In the lab, Pd2ZrSn (Fm-3m) shows a = 6.561 Å (cubic MnCu2Al-type full Heusler, 300 K, powder XRD). When Heusler Pd₂ZrSn is calculated with PBE0, the unit-cell edge length a is 6.581 Å.

When TbPO₄ (terbium orthophosphate) in I4₁/amd, no. 141 is calculated with AM05, the bulk modulus B is 143 GPa.

Measurements on AlCl3 (C2/m) find a formation enthalpy of -704.2 kJ/mol (298.15 K). We ran optB86b-vdW on AlCl₃ (aluminium chloride) in C2/m, no. 12 and found that its ΔH_f is -1.8 eV per atom.

When chalcopyrite lithium indium telluride is calculated with revPBE+D3, the volume per atom is 31 A^3/atom.

We ran r²SCAN0 on CrCl₂ (chromous chloride) in Pnnm, no. 58 (remark: in its own antiferromagnetic order) and found that its magnetization M is 0.0 μ_B/atom.

Experiment gives CrSi2 (P6222) a formation enthalpy of -80 kJ/mol (298 K). We ran HSEsol on C40 CrSi2 in P6222 and found that its ΔH_f is -0.2 eV per atom.

When 211 MAX phase Nb₂AlC is calculated with rVV10, the volume per atom is 15 A^3/atom.

In experiments on Dy (P63/mmc), a = 3.59, c = 5.65 Å (hcp, 298 K). We ran revPBE+D3 on hcp dysprosium and found that its unit-cell edge length a is 3.543 Å and its cell length c is 5.538 Å.